Computed values

hexagonal YRh₂Zn₃ (P6/mmm) / SOGGA / mean atomic volume: 16.1 Å3/atom
tetragonal Hf₂WB₂ (P4/mbm) / r2SCAN / mean atomic volume: 13.3 Å3/atom
CaPtGa6 (P4/mmm) / r2SCAN / mean atomic volume: 18.8 Å3/atom
ZnSiPAs (I212121) / r2SCAN-L / mean atomic volume: 20.2 Å3/atom
tetragonal Ga₄PAsSb₂ (P4̄m2) / LDA / mean atomic volume: 24.2 Å3/atom
β-Sn (I4₁/amd), +3% [110] uniaxial strain / PET-OMat-S (machine-learned potential) / mean atomic volume: 28.8 Å3/atom [experimental value: unstrained Sn (I41/amd): volume = 27.05 Å³/atom (diffraction)]
monoclinic ordered Sn₀.₅Si₀.₃₇₅Ge₀.₁₂₅ (Cm) / HSE06 / mean atomic volume: 27.4 Å3/atom
orthorhombic IrCo₂Al₃ (Cmmm) / r2SCAN+rVV10 / mean atomic volume: 12.0 Å3/atom
tetragonal ordered Cd₀.₇₅Zn₀.₂₅S (P4̄m2) / Stillinger-Weber (force field) / mean atomic volume: 23.4 Å3/atom
LaCePt2In6 (Amm2) / PBEsol / mean atomic volume: 23.7 Å3/atom
rhombohedral Sn₂Ge₅C (R3m) / PBEsol / mean atomic volume: 21.5 Å3/atom
La2Zn2PSbO2 (P4mm), +3% uniaxial strain along [100] / PET-OMAD-S (machine-learned potential) / mean atomic volume: 19.1 Å3/atom